compound, space group, case, functional, remark, result, lab value
In2Ga2PAs3, R3m, -, HSE06, -, theoretical Eg 0.5 eV, -
NbZr2TiN4, Pmm2, -, r²SCAN+SOC, -, density of states within about 0.2 eV of the Fermi energy 0.360 states/eV per atom, -
CsLiO4Se, F-43m, -, RPA@r²SCAN, -, formation energy per atom -1.6 eV atom⁻¹, -
half-Heusler CoSnTa, -, -, LDA, -, elastic tensor component C44 85.64 GPa; VRH Poisson's ratio 0.284; polycrystalline longitudinal sound velocity 5.200 km/s; aggregate shear-wave velocity VS 2.856 km/s; Debye temperature from elastic constants 371.8 K, -
orthorhombic BCr, -, +2.4% shear strain between [100] and [010], PBEsol, without LO-TO splitting, ω_max(Γ) 837 1/cm, -
AlInSc2, Fm-3m, on the lattice of Sc2ZnIn, r2SCAN, -, lowest optical phonon frequency at Γ (imaginary shown as negative) 176.6 1/cm, -
LiNaS, F-43m, -, PBEsol, -, Voigt–Reuss–Hill shear modulus 13.37 GPa; modulus of elasticity (Hill average) 35.50 GPa; elastic tensor component C11 65.81 GPa; elastic tensor component C12 18.64 GPa; elastic tensor component C44 8.97 GPa, -
ZnMoN2, P63/mmc, -, LDA (VWN), doubtful: the gap is so narrow that the bands may be inverted, effective mass of electrons 0.50 m_0, -
AsGaInN, Pm, -, r2SCAN, -, theoretical Eg 0.0 eV, -
cubic GeO3Sr, -, at 10 GPa, AFQMC, -, bulk modulus B0 247 GPa, "GeO3Sr (Pm-3m): bulk modulus 203 GPa (powder, synchrotron X-ray diffraction at 22-55 GPa)"
BaLa2O4, Cmcm, -, HSE12s, -, theoretical Eg 4.2 eV, -
CuGaNb4, I422, -, r2SCAN, -, formation energy per atom -0.1 eV atom⁻¹, -
GaAl7As8, P3m1, -, r²SCAN+rVV10, -, theoretical Eg 1.7 eV, -
W2TiMoSe8, Pmm2, +2.25% shear strain between [010] and [100], MS-B86bl, -, density of states within about 0.4 eV of the Fermi energy 0.321 states/eV per atom, -
AgBiK2Rb3Sb, R3m, -, HSE06, -, maximum phonon frequency at Γ (simulation cell) 169.4 1/cm; excess enthalpy over a mechanical mixture of R-3m Rb3K2AgSb2 and R-3m Rb3K2AgBi2 0.764 meV atom⁻¹, -
Mg3NiO4, Pm-3m, -3% uniaxial strain along [110], PBEsol+DMFT, -, largest persistent d-electron local moment in the paramagnet 1.869 μB; maximum equal-time d-shell moment 1.903 μB, -
CdPSb, P3m1, -, HSE06, -, theoretical Eg 0.0 eV, -
AgZn2Zr3, P4/mmm, -, HSE06, -, elastic tensor component C33 136.0 GPa; elastic tensor component C44 65.81 GPa; VRH Poisson's ratio 0.338; polycrystalline longitudinal sound velocity 4.687 km/s; aggregate shear-wave velocity VS 2.318 km/s; Debye temperature from elastic constants 290.0 K, -
LaPd2Al, P63/mmc, -, mBEEF, -, density of states within about 0.2 eV of the Fermi energy 0.525 states/eV per atom, -
Mg2SSe3Zn2, P3m1, -, PET-OMAD-S (machine-learned potential), -, atomic volume 23 Å^3/atom, -
Cd3Hg2Se5, I-4m2, +2% uniaxial strain along [100], Stillinger-Weber (force field), without LO-TO splitting, ω_max(Γ) 254 1/cm, -
KTe2Y, R3m, -, PBEsol, -, theoretical Eg 1.2 eV, -
LaNaSSe, C2/m, -, PET-OMat-S (machine-learned potential), -, formation energy per atom -1.8 eV atom⁻¹, -
BaO6OsRu, P312, -, PBEsol, doubtful, atomic volume 15 Å^3/atom, -